First-principles data

## Be4CuCd [F-43m]
SevenNet-0 (machine-learned potential) results
average volume per atom: 10.5 Å^3/atom

## TiMoGe2 [No. 187]
WC results
average volume per atom: 15.6 Å^3/atom

## TiSe2 [No. 122]
DFT (PBEsol) results
average volume per atom: 26.9 Å^3/atom
measured: TiSe2 (P-3m1): volume = 21.80 Å³/atom (diffraction)

## FeMoCo3Pt3 [P-4m2], 1 + 1 superlattice
DFT (PBE) results
average volume per atom: 13.4 Å^3/atom

## rock-salt PbSe [No. 225]
MACE-MPA-0 (machine-learned potential) results
average volume per atom: 30.2 Å^3/atom
measured: volume = 28.71 Å³/atom (diffraction)

## ordered Al0.5Ga0.5N [No. 115], superlattice with 4/4 periodicity
DFT (PBEsol) results
average volume per atom: 10.9 Å^3/atom

## ordered Sr3Sn0.5Ge0.5O [No. 123], superlattice with 1/1 periodicity
PBE+D3 results
average volume per atom: 26.7 Å^3/atom

## Hf3ZrSiCN2 [No. 6], superlattice with 1/1 periodicity
DFT (PBE) results
average volume per atom: 13.7 Å^3/atom

## Cu2TlInSe2S2 [No. 81], superlattice with 2/2 periodicity
DFT (PBE) results
average volume per atom: 24.2 Å^3/atom

## ordered Al0.5In0.5GaNAs [No. 7], superlattice with 2/2 periodicity
WC results
average volume per atom: 17.7 Å^3/atom

## CdI2-type CoTe2
DFT (PBEsol) results
average volume per atom: 21.5 Å^3/atom
measured: CoTe2 (Pnnm): volume = 21.60 Å³/atom (diffraction)

## ZnSnSe2 [No. 6]
SevenNet-l3i5 (machine-learned potential) results
average volume per atom: 27.7 Å^3/atom

## ordered SnSSe0.5Te0.5 [No. 6]
DFT (PBEsol) results
average volume per atom: 25.6 Å^3/atom

## Hg2TeSe [P3m1], 1 + 1 superlattice
WC results
average volume per atom: 32.2 Å^3/atom

## HfCo2 [Fd-3m]
PET-OMat-S (machine-learned potential) results
average volume per atom: 13.5 Å^3/atom
measured: volume = 13.68 Å³/atom (diffraction)

## WRu2Co [No. 187]
DFT (PBE) results
average volume per atom: 13.8 Å^3/atom